{"formula": "Nb3CuO8", "sg": "P21/c, no. 14", "xc": "vdW-DF3-opt2", "cell volume per atom [Å³/atom]": 12, "expt.": "volume 11.67 Å³/atom (diffraction)"}
{"formula": "zinc-blende copper(I) chloride", "sg": "F-43m, no. 216", "xc": "SCAN", "remark": "without LO-TO splitting", "highest optical phonon frequency at Γ [cm-1]": 151, "expt.": "highest zone-centre phonon 173 cm⁻¹ (single crystal, 80 K, Raman)"}